r2SCAN+rVV10 gives GaLiCsF5 in C2/c an atomic volume of 14.7 A^3/atom.
r2SCAN+rVV10 predicts that ordered CdSb0.25P0.75 in Pc has an atomic volume of 23.1 A^3/atom.
r2SCAN predicts that LiK3GeO4 in P21/c has an atomic volume of 15.9 A^3/atom.
PBEsol gives ZnAl5 in P63/mmc an atomic volume of 15.9 A^3/atom.
HSEsol predicts that NaCl-type silver(I) fluoride has an atomic volume of 14.7 A^3/atom. Experimentally, AgF (Fm-3m) has a volume of 14.89 Å³/atom (diffraction).
r2SCAN+U gives CsNiO2 in Cmce an atomic volume of 20.5 A^3/atom.
r2SCAN+rVV10 gives Al2GeSe in P-4m2 an atomic volume of 23.5 A^3/atom.
optB86b-vdW predicts that Cs6SBr in C2/m has an atomic volume of 71.7 A^3/atom.
r2SCAN gives ordered Hf0.5Zr0.5Os in P4/mmm an atomic volume of 17.3 A^3/atom.
r2SCAN gives Be2GeS4 in Pmn21 an atomic volume of 17.8 A^3/atom.
r2SCAN+rVV10 predicts that AgTmTe2 in P3m1 has an atomic volume of 30.6 A^3/atom.
r2SCAN predicts that ordered CdSe0.25S0.75 in I-42m has an atomic volume of 26.2 A^3/atom.
r2SCAN gives Ca3KN12 in P6/mmm an atomic volume of 13.4 A^3/atom.
r2SCAN+rVV10 gives MgAuSb in I-4c2 an atomic volume of 21.8 A^3/atom.
HSE06 predicts that IrPTe in R3 has an atomic volume of 18.3 A^3/atom.
r2SCANh predicts that Ti9SiO20 in Cmmm has an atomic volume of 10.0 A^3/atom.
r2SCAN gives stalderite (Zn2CuTlAs2S6) an atomic volume of 21.9 A^3/atom.
r2SCAN+rVV10 gives Heusler Ru2HfSn in Fm-3m an atomic volume of 16.2 A^3/atom.
r2SCAN+rVV10 gives SnMgLi2Te4 in Pm an atomic volume of 30.1 A^3/atom.
HSE06+D3 gives SnSrAs2 in I-42d an atomic volume of 28.1 A^3/atom.
r2SCAN predicts that ordered Mg0.25Zn0.75Sb in P21 has an atomic volume of 25.4 A^3/atom.
HSE06 predicts that half-Heusler titanium nickel tin has an atomic volume of 17.0 A^3/atom. Measurements on it find a volume of 17.47 Å³/atom (diffraction).
PBEsol predicts that CaTiTa2V2Co2Ru3Sb6 in P3m1 has an atomic volume of 19.1 A^3/atom.
r2SCAN+U predicts that Sn2Ti5Cu7Na14O28 in P2/m has an atomic volume of 11.0 A^3/atom.